Calculated properties

DFT (r2SCAN) gives Lu3Mg2CrS8 in R-3m, No. 166 a volume per atom of 22 Å^3/atom.
DFT (r2SCAN) predicts that Sc3IrAg2 in Cmmm, No. 65 has a volume per atom of 19 Å^3/atom.
DFT (r2SCAN) predicts that TiGe2O6 in C2/c, No. 15 has an electronic part of the relative permittivity at the r²SCAN level of 3.71.
As measured, YAlO3 (Pnma) has a thermal conductivity of 11 W/(m K) (orthorhombic, single crystal, 300 K, undoped). DFT (r2SCAN) gives YAlO3 perovskite (temperature: 300) a κ_L along c at 300 K (r2SCAN-BTE) of 11.88 W/m·K.
Experimentally, In2S3 (β, I41/amd) has an electronic permittivity of 6.5 (300 K, n-type). hybrid DFT (HSE06) gives In2S3 in Imm2, No. 44 an ε_∞ of 5.04, a frequency of the lowest-lying optic mode at the zone centre of 48 cm-1 and a highest Γ-point phonon frequency including LO–TO splitting of 393 cm-1.
DFT (r2SCAN) gives LaSn2 in Cmmm, No. 65 a volume per atom of 30 Å^3/atom.
DFT (r2SCAN) predicts that Ba2Te3 in I41md, No. 109 has a theoretical density of 5.54 g/cm³, an energy relative to competing phases of 68 meV atom⁻¹ and a cohesive energy per atom of 3.82 eV/atom.
DFT (r2SCAN) predicts that the (11-2) facet of Ni7PdSi8 in P-1, No. 2 (non-spin-polarized) has a WF of 5.1 eV.
DFT (r2SCAN) predicts that Ta3SiC in Cmcm, No. 63 has a theoretical VBM–CBM gap of 0.0 eV.
DFT (r2SCAN) predicts that Ca3MoO6 in R-3, No. 148 has a theoretical Kane energy parameter of the lowest vertical band-to-band transition of 0.00 eV.
DFT (r2SCAN) gives the (101) facet of defect chalcopyrite CdIn2Te4 a surface formation energy of 0.3 J m-2.
DFT (r2SCAN) predicts that C15 CaPt2 has a volume per atom of 19 Å^3/atom.
In the lab, InSb (F-43m) shows a volume of 34.12 Å³/atom (diffraction). HSE06+D3 gives zincblende InSb in F-43m, No. 216 a volume per atom of 33 Å^3/atom.
Boltzmann equation in the hybrid HSE06, with Al's mass set to 69.7 gives Cu2GaAlS4 in I-4, No. 82 (temperature: 300, mass of: Al, mass: 69.7) a proportion of lattice thermal conductivity due to interband phonon tunnelling at 300 K (Boltzmann transport, HSE06, modified mass for one element) of 1.68 %, a relative contribution of four-phonon processes to the scattering of heat-carrying modes at 300 K, from the HSE06 Boltzmann transport equation with the atomic mass of one element modified of 13.4 %, a phonon mean free path at 50% cumulative lattice thermal conductivity at 300 K (BTE, HSE06, one element's mass changed) of 187.5 nm, a κ_L along a at 300 K (HSE06 BTE, one element's mass changed) of 8.51 W/m·K, a lattice thermal conductivity along the b axis at 300 K from the Boltzmann transport equation in HSE06 with the atomic mass of one element changed of 8.51 W/m·K and a κ_ph parallel to c at 300 K from the Peierls–Boltzmann equation at the HSE06 level, with one element assigned a different mass of 9.41 W/m·K.
DFT (r2SCAN) predicts that Heusler Ni2MnSn has a modulus of elasticity in shear of 47 GPa and a tensile modulus of 128 GPa.
DFT (r2SCAN) predicts that the (11-21) surface of Sc6FeSb2 in P-62m has a surface formation energy of 1.2 J m-2.